Task: estimate the GGA-PBEsol result for trigonal Al$_{2}$Cu$_{2}$HfNi$_{2}$Zr (No. 156) (1/1 SL).
Answer: ΔE$_{f}$ -0.52 eV/atom

Q: What does HSE03 give for cubic BaNbO$_{3}$?
A: The electronic DOS in a window of about ±0.4 eV centered on the Fermi energy is 0.226 states/eV per atom.

Task: estimate the SCAN+rVV10 result for tetragonal CeCuOS (No. 129).
Answer: electronic DOS in a window of about ±0.4 eV centered on the Fermi energy 0.515 states/eV per atom, spin polarization near E$_{F}$ 97.79 % and largest atomic spin magnetic moment 0.868 Bohr magnetons

Task: estimate the r²SCAN result for trigonal Ag$_{2}$AuPt (No. 164) (3/3 SL).
Answer: volume per atom 16.7 A^3/atom

Task: estimate the r²SCAN result for B19 TiAu (Pmma).
Answer: volume per atom 16.9 A^3/atom
Measurements on TiAu (Pm-3m) find a volume of 17.23 Å³/atom (diffraction).

Q: What does SOGGA give for BaLa2O2 (I4/mmm)?
A: The electronic DOS in a window of about ±0.4 eV centered on the Fermi energy is 1.012 states/eV per atom.

Task: estimate the BEEF-vdW result for an ultrathin sheet of Ga$_{2}$Mn$_{2}$Se$_{5}$ (remark: not the ground state; doubtful).
Answer: spin polarization near E$_{F}$ 13.86 %

Q: What does GGA-PBEsol give for L21 Fe$_{2}$MnSi?
A: The magnetic moment is 0.75 Bohr magnetons per atom.
Measurements on it find a saturation moment per atom of 0.575 μB (saturation magnetization).